wurtzite-derived Zn3WN4
functional: the RPA on formation and cohesion (on r2SCAN's orbitals)
E_coh (RPA): 4.16 eV/atom
formation energy in the random phase approximation: -0.31 eV/atom

phosphorus pentaselenide in Fdd2, #43
functional: the RPA on formation and cohesion (on r2SCAN's orbitals)
E_coh (RPA): 2.66 eV/atom
formation energy in the random phase approximation: -0.01 eV/atom

LiPt7 in Fm-3m, #225
functional: the RPA on formation and cohesion (on r2SCAN's orbitals)
E_coh (RPA): 5.30 eV/atom
formation energy in the random phase approximation: -0.24 eV/atom

TiSnO4 in Cmmm, #65
functional: the RPA on formation and cohesion (on r2SCAN's orbitals)
E_coh (RPA): 5.50 eV/atom

YMg3Pd in P21/m, #11
functional: the RPA on formation and cohesion (on r2SCAN's orbitals)
E_coh (RPA): 2.79 eV/atom
formation energy in the random phase approximation: -0.40 eV/atom

Hf3ZrN in C2/m, #12
functional: the RPA on formation and cohesion (on r2SCAN's orbitals)
E_coh (RPA): 6.72 eV/atom

Li2Sr3Sc2O5S2 in I4/mmm, #139
functional: the RPA on formation and cohesion (on r2SCAN's orbitals)
E_coh (RPA): 5.31 eV/atom
formation energy in the random phase approximation: -2.95 eV/atom

NaAlS2 in I-42d, #122
functional: the RPA on formation and cohesion (on r2SCAN's orbitals)
E_coh (RPA): 3.93 eV/atom
formation energy in the random phase approximation: -1.50 eV/atom

hafnium germanate in I41/a, #88
functional: the RPA on formation and cohesion (on r2SCAN's orbitals)
E_coh (RPA): 6.20 eV/atom
formation energy in the random phase approximation: -2.86 eV/atom

Mg5TeS4 in I4/mmm
functional: the RPA on formation and cohesion (on r2SCAN's orbitals)
E_coh (RPA): 3.53 eV/atom
formation energy in the random phase approximation: -1.53 eV/atom

AsSe2 in C2, #5
functional: the RPA on formation and cohesion (on r2SCAN's orbitals)
E_coh (RPA): 2.64 eV/atom
formation energy in the random phase approximation: -0.12 eV/atom

SrCaGe in Pnma, #62
functional: the RPA on formation and cohesion (on r2SCAN's orbitals)
E_coh (RPA): 2.98 eV/atom
formation energy in the random phase approximation: -0.67 eV/atom

Ca4As2S in I-42d, #122
functional: the RPA on formation and cohesion (on r2SCAN's orbitals)
E_coh (RPA): 3.67 eV/atom

ScNi4Ag in F-43m, #216
functional: the RPA on formation and cohesion (on r2SCAN's orbitals)
E_coh (RPA): 4.25 eV/atom
formation energy in the random phase approximation: -0.303 eV/atom

TiFeCoSi in F-43m
functional: the RPA on formation and cohesion (on r2SCAN's orbitals)
E_coh (RPA): 4.86 eV/atom

α-boron suboxide
functional: the RPA on formation and cohesion (on r2SCAN's orbitals)
E_coh (RPA): 5.90 eV/atom
formation energy in the random phase approximation: -0.75 eV/atom

HfPdAs in P-62m, #189
functional: the RPA on formation and cohesion (on r2SCAN's orbitals)
E_coh (RPA): 5.06 eV/atom

LiCaN in Pnma, #62
functional: the RPA on formation and cohesion (on r2SCAN's orbitals)
E_coh (RPA): 3.30 eV/atom
formation energy in the random phase approximation: -0.714 eV/atom
experiment: formation enthalpy -217 kJ/mol (powder, high-temperature oxide melt drop solution calorimetry)

Mg2AgCd8 in P4/mmm
functional: the RPA on formation and cohesion (on r2SCAN's orbitals)
E_coh (RPA): 1.27 eV/atom
formation energy in the random phase approximation: -0.032 eV/atom

GeSiS4 in I-4
functional: the RPA on formation and cohesion (on r2SCAN's orbitals)
E_coh (RPA): 3.80 eV/atom
formation energy in the random phase approximation: -0.59 eV/atom

MnFe3Si4 in R3, #146
functional: the RPA on formation and cohesion (on r2SCAN's orbitals)
E_coh (RPA): 4.43 eV/atom

dihafnium nitride in Pnnm, #58
functional: the RPA on formation and cohesion (on r2SCAN's orbitals)
E_coh (RPA): 7.05 eV/atom
formation energy in the random phase approximation: -1.23 eV/atom

L10 NiPt in P4/mmm, #123
functional: the RPA on formation and cohesion (on r2SCAN's orbitals)
E_coh (RPA): 5.02 eV/atom
formation energy in the random phase approximation: -0.104 eV/atom
experiment: Pt0.5Ni0.5 (alloy, Fm-3m): formation enthalpy -9.264 kJ/mol (298 K, solid solution, from solid Pt and Ni)

Al5P3Se3 in Pmm2, #25
functional: the RPA on formation and cohesion (on r2SCAN's orbitals)
E_coh (RPA): 3.96 eV/atom
formation energy in the random phase approximation: -0.93 eV/atom